Crystal; Space group; Case; Theory; Remark; Atomic volume [Å3/atom]; experiment
TaNbP2; Imm2; Imm2 order with 33% unlike pairs; DFT (r2SCAN); -; 15.8; -
potassium metagallate; Fd-3m; under 5 GPa pressure; DFT (PBEsol); -; 17.1; KGaO2 (Pbca) at ambient pressure: volume = 15.07 Å³/atom (diffraction)
copper monochloride; I4_1/amd; +1.6% [100] uniaxial strain; DFT (PBEsol); -; 20.3; unstrained CuCl (P63mc): volume = 21.25 Å³/atom (diffraction)
gallium(III) phosphate; Pmc2_1; -; MACE-MPA-0 (machine-learned potential); -; 9.5; GaPO4 (P3121): volume = 12.74 Å³/atom (293 K, diffraction)
HgB2TiO6; R-3; under biaxial strain of +1.5% in the (0001) plane; DFT (PBE); -; 11.0; -
RbCuO; I4/mmm; initial symmetry I4/m; DFT (r2SCAN); -; 21.9; volume = 22.04 Å³/atom (diffraction)
BaPbZr2O6; Pmm2; under biaxial strain of -1.5% in the (100) plane; DFT (PBE); -; 14.8; -
calcium dicarbide; P-1; initial space group P-1, form 1; PET-OMat-S (machine-learned potential); -; 16.1; volume = 16.32 Å³/atom (diffraction)
HfZr2N3; P2/m; under biaxial strain of +1.5% in the (001) plane; DFT (PBE); -; 12.2; -
bcc elemental tantalum; -; +0.8% [110] uniaxial strain; EAM (force field); -; 18.1; unstrained Ta (Im-3m): volume = 18.01 Å³/atom (diffraction)
fcc elemental iron; -; -; revPBE; not the ground state; 11.0; volume = 11.89 Å³/atom (diffraction)
MnNiCo6; P4/mmm; -; DFT (LDA); doubtful; 9.9; -
NaFeS2O8; P-3m1; -; PBE+U; -; 13.2; -
Sc5BN6; P3m1; -; SevenNet-0 (machine-learned potential); -; 13.4; -
HfZrSi2; Pmc2_1; -; DFT (PBE); -; 17.4; -
AuC6; P6/mmm; under 6 GPa pressure; DFT (PBEsol); -; 10.8; -